| Formula | Symmetry | System | Method | Remark | Result | experiment |
|---|---|---|---|---|---|---|
| Bi₂SSeCl₂ | P3m1, no. 156 | Sb_Bi (next to 3 Cl and 3 Se), 1 in 8 | r2SCAN+D3(BJ) | - | theoretical widest gap near the Fermi level 1.611 eV; theoretical gap between filled and empty levels 1.611 eV | - |
| HfZr₂S₄Se₂ | P3̄m1, no. 164 | Br_Se, 1 in 8 | HSE06+D3(BJ) | doubtful | theoretical widest gap near the Fermi level 1.075 eV; net spin moment of the cell 0.500 μB; largest spin moment on one atom 0.079 μB | - |
| O1-NiO₂ | - | Ti_Ni, 1 in 9 | TASK | - | theoretical widest gap near the Fermi level 1.052 eV; theoretical gap between filled and empty levels 1.052 eV | - |
| Mg₃Zn₅S₅Se₃ | P3m1, no. 156 | neutral Fᵢ, 48-atom cell | LC-ωPBE | - | theoretical widest gap near the Fermi level 3.662 eV; theoretical gap between filled and empty levels 0.000 eV | - |
| Rb₂TaSCl₅ | I4mm, no. 107 | neutral V_Cl (5-fold site), 36-atom cell | r2SCAN+rVV10 | - | theoretical widest gap near the Fermi level 2.487 eV; theoretical gap between filled and empty levels 0.000 eV | - |
| CdCo₂F₆ | P3̄1m, no. 162 | Ga_Co, 1 in 6 | HSE12s | doubtful: the moment doesn't fit the electron count, so bands are partly filled on this k-mesh | theoretical widest gap near the Fermi level 4.638 eV; theoretical gap between filled and empty levels 0.000 eV; net spin moment of the cell 15 μB; largest spin moment on one atom 2.819 μB | - |
| InAl₂As₃ | Cc, no. 9 | Pb_In, 1 in 8 | DFT (PBEsol) | - | theoretical widest gap near the Fermi level 0.694 eV; theoretical gap between filled and empty levels 0.000 eV | - |
| scheelite-type CaMoO₄ | - | Fe_Ca, 1 in 4 | hybrid DFT (HSE06) | - | theoretical widest gap near the Fermi level 3.311 eV; theoretical gap between filled and empty levels 3.311 eV; net spin moment of the cell 4 μB; largest spin moment on one atom 3.736 μB | undoped CaMoO4 (tetragonal scheelite, I41/a): band gap = 3.79 eV (powder, UV-vis diffuse reflectance) |
| InAl₂B₂As₅ | P1, no. 1 | neutral V_B (site 2 of 2), 30-atom cell | hybrid DFT (HSE06) | - | theoretical widest gap near the Fermi level 0.454 eV; theoretical gap between filled and empty levels 0.000 eV | - |
| Mg₂HgZn₂Se₅ | I4̄m2, no. 119 | I_Se (next to 4 Mg), 1 in 25 | DFT (LDA) | - | theoretical widest gap near the Fermi level 0.641 eV; theoretical gap between filled and empty levels 0.000 eV | - |
| α-UO₃ | P3̄m1, no. 164 | P_O (2-fold site), 1 in 27 | LDA+U+SOC | - | theoretical widest gap near the Fermi level 0.683 eV; theoretical gap between filled and empty levels 0.000 eV | UO3 (P-3m1): band gap = 2.26 eV (film, UV-vis spectroscopy) |
| Zn₈SSe₇ | P1, no. 1 | neutral Seᵢ, 32-atom cell | hybrid DFT (HSE06) | - | theoretical widest gap near the Fermi level 2.111 eV; theoretical gap between filled and empty levels 2.111 eV | - |